Calculated properties

Q: What does r²SCAN give for Co (Fm-3m) (spins alternating (001) planes)?
A: The average DOS within approximately ±0.4 eV of the Fermi level is 1.107 states/eV per atom, the maximum atom-resolved spin moment is 1.889 μ_B and the energy relative to the ferromagnetically initialized state is 334.7 meV per Co atom.
In the lab, Co (cubic close-packed (fcc), nanocrystalline, Fm-3m) shows an ordered moment of 1.8 μB (film, 21.6 nm, for Co, 300 K, SQUID magnetometry).

Task: estimate the WC result for rock-salt InN (Fm-3m) (remark: without LO-TO splitting).
Answer: highest Γ-point phonon frequency 273 1/cm
Experiment gives InN (F-43m) a highest zone-centre phonon of 457 cm⁻¹ (film, Raman scattering).

Task: estimate the HSE result for NiPS4 (C2/m).
Answer: maximum atom-resolved spin moment 1.192 μ_B

Task: estimate the GGA-PBEsol result for Pb2ZrTiO6 (P4/mmm).
Answer: enthalpy of formation -2.5 eV atom⁻¹